First-principles data

r2SCAN run on As6BGa3In2 [Pmm2, #25] finished: lattice constant a = 3.978 Å, lattice constant b = 3.978 Å, lattice constant c = 17.36 Å, density = 5.436 g/cm³, mean distance to the nearest neighbour = 2.434 Å
MACE-MPA-0 (machine-learned potential) run on tantalum arsenide [I4_1md, #109], shear strain of +1.5% between the [001] and [110] directions finished: energy relative to the unstrained cell = 1.685 meV/atom, shear stress = 2.062 GPa
PBEsol run on In2Al2As3Sb [R3m] (remark: without LO-TO splitting) finished: highest zone-center phonon = 349 cm-1
r2SCAN run on CuIrSn4 [P4/mmm, #123] finished: calculated band gap = 0.0 eV
r2SCAN run on BaGaNiZn [R3m, #160] finished: volume = 23 Å³/atom
r2SCAN run on BeLiO4V [I-4, #82], (100) biaxial strain, ε∥ = +2.25%, ε⊥ = 0 finished: energy relative to the unstrained cell = 5.210 meV/atom, mean in-plane stress, positive in tension = 3.243 GPa
PBEsol run on Al9Sc2Zr [P-3m1, #164] finished: transverse speed of sound in a polycrystal = 4.591 km/s, elastic Debye temperature = 588.3 K
HSE06 run on MnO3Sr2 [Immm, #71] finished: transverse speed of sound in a polycrystal = 3.483 km/s, elastic Debye temperature = 468.0 K
HSE06 run on Al3Ta2W [R-3m, #166] (remark: without LO-TO splitting) finished: highest zone-center phonon = 572 cm-1
r2SCAN run on AgAuSn2 [P4/mmm, #123] finished: density = 10.39 g/cm³, mean distance to the nearest neighbour = 3.064 Å, lattice constant a = 3.241 Å, lattice constant c = 8.247 Å, mean distance from the Au site to its 12 nearest neighbours = 3.111 Å
PET-MAD-S 1.6 (machine-learned potential) run on RbLi2SbBr6 [R-3] finished: bulk modulus = 14 GPa
TASK run on CaGeTe2 [R-3m] finished: electron effective mass = 0.27 m_e
HSE06 run on HfTi2Pt4Bi4 [I-42m] finished: calculated smallest direct gap = 1.302 eV
HSE06+D3 run on Br3I [P-1, #2], external pressure of 3 GPa finished: longest distance from Br to its first shell of neighbours = 3.254 Å, change in volume = -21.79 %
PBEsol run on Ge3SiTa2 [Cm, #8], fixed Mo2SiGe3 cell finished: density of states within about 0.2 eV of the Fermi level = 0.255 states/eV per atom, Drude plasma energy (mean over directions) = 5.762 eV, resistivity times mean free path, ρλ (mean over directions) = 13.18 10⁻¹⁶ Ω m²
PET-MAD-S 1.6 (machine-learned potential) run on Zr2AgIn [Pmm2] finished: volume = 21 Å³/atom
HSE06 run on Ge3Pb2SeTe4 [Imm2, #44] finished: calculated band gap = 0.7 eV
r2SCAN run on Al4Sb5Sc [I-4, #82] (remark: without LO-TO splitting) finished: highest zone-center phonon = 303 cm-1
SevenNet-0+D3(BJ) (machine-learned potential) run on H2O6P2Zr [P-3, #147] finished: volume = 13 Å³/atom [measured: H2O6P2Zr (P-3m1): volume 12.89 Å³/atom (diffraction)]
r2SCAN run on Lu4MgN2Ti2Zn [I4/mmm, #139] finished: volume = 18 Å³/atom
r2SCAN run on Ag3BCa [P-6m2, #187], fixed CaPt3B cell finished: resistivity times mean free path, ρλ (along c) = 5.522 10⁻¹⁶ Ω m²
HSE06 run on Cr3Si-type Nb3Si, ε_[110] = +1%, uniaxial (remark: doubtful: the cells may differ in a second way, such as a distortion that only some of them made, so their differences needn't come from the stated change) finished: volume = 16 Å³/atom [measured: unstrained Nb3Si (Pm-3m): volume 18.79 Å³/atom (diffraction)]
LDA run on BiIr2SbZr2 [P-4m2, #115] finished: elastic Debye temperature = 292.9 K
vdW-DF run on Au3In [Pm-3m, #221] finished: lowest optical phonon at the zone centre (negative if imaginary) = 49.94 cm⁻¹
HSE06 run on RuRh [I41/amd] finished: calculated band gap = 0.0 eV
HSE12s run on Ga3N7Sc4 [R3m, #160], fixed Sc4In3N7 cell finished: calculated smallest direct gap = 2.494 eV
HSEsol run on MgO6Zn5 [P-3m1, #164], external pressure of 12 GPa finished: calculated band gap = 3.4 eV
HSE06 run on Nb2Pd [P4/nmm] finished: formation energy = -0.3 eV/atom
PBEsol run on CsNaO2Pd [C2/m, #12] (remark: without LO-TO splitting) finished: highest zone-center phonon = 552 cm-1
TM run on Pt2RhTa [P4/mmm, #123] finished: calculated band gap = 0.0 eV
r2SCAN run on Pb4STe3 [C2/m, #12], +1.5% axial strain along [010] at fixed cross-section finished: lowest optical phonon at the zone centre (negative if imaginary) = -44.54 cm⁻¹
HSE06 run on Co3Zn [P4/mmm, #123] finished: lowest optical phonon at the zone centre (negative if imaginary) = 132.9 cm⁻¹